When undoped Li3PO4 (Pnma) is measured, the optical gap is 8.16 eV (single crystal, 293 K, optical absorption edge at K = 100 cm-1). We ran DD-r2SCANH on a nitrogen-for-oxygen substitution (site 3 of 3) in β-trilithium phosphate (1/16 substitution) (remark: doubtful) and found that its calculated widest DOS gap near the Fermi level EF is 5.608 eV.
Experiment gives MgO (Fm-3m) a band gap of 7.77 eV (reflectance). We ran DD-RSH-CAM on MgO (magnesia) (P3m1, #156) and found that its calculated widest DOS gap near the Fermi level EF is 7.468 eV and its calculated E_LUMO − E_HOMO is 7.468 eV.
When undoped Ca3SiO (Imma) is measured, the band gap is 0.87 eV (powder, diffuse reflectance). When C substituting for Si in Ca3SiO (Imma) (1 in 6) is calculated with HSE06, the calculated widest DOS gap near the Fermi level EF is 1.109 eV and the calculated E_LUMO − E_HOMO is 1.109 eV.
We ran HISS on CGe2Si7 (Imm2, #44) and found that its calculated widest DOS gap near the Fermi level EF is 0.754 eV and its calculated E_LUMO − E_HOMO is 0.754 eV.
When BaCoOS (Cmcm) is measured, the band gap is 1.3 eV (single crystal, 295 K, optical conductivity from reflectance). When BaCoOS (orthorhombic, BaZnSO type, Cmcm) is measured, the ordered moment is 2.75 μB (for Co, neutron powder diffraction). When BaCoOS (P2_1/m, #11) is calculated with r2SCANh, the calculated widest DOS gap near the Fermi level EF is 2.719 eV, the calculated E_LUMO − E_HOMO is 2.719 eV and the largest atomic spin magnetic moment is 2.414 μB.
When a neutral vacant phosphorus site in CoO7P2 (C2, #5) (supercell of 30 atoms) is calculated with HSE06, the calculated widest DOS gap near the Fermi level EF is 1.007 eV, the calculated E_LUMO − E_HOMO is 0.992 eV, the net spin magnetisation per cell is 6 μB and the largest atomic spin magnetic moment is 1.213 μB.
We ran r2SCANh on a gold-for-zinc substitution in Ag2O4SiZn (Pc, #7) (1/4 substitution) and found that its calculated widest DOS gap near the Fermi level EF is 0.913 eV, its calculated E_LUMO − E_HOMO is 0.913 eV, its net spin magnetisation per cell is 1 μB and its largest atomic spin magnetic moment is 0.302 μB.
Experimentally, SnI2 (C2/m) has an optical gap of 2.57 eV (the direct exciton band, at 13 K, by polarised reflectivity, on a single crystal). We ran HISS on SnI2 (tin diiodide) (C2/m, #12) and found that its calculated widest DOS gap near the Fermi level EF is 2.387 eV and its calculated E_LUMO − E_HOMO is 2.387 eV.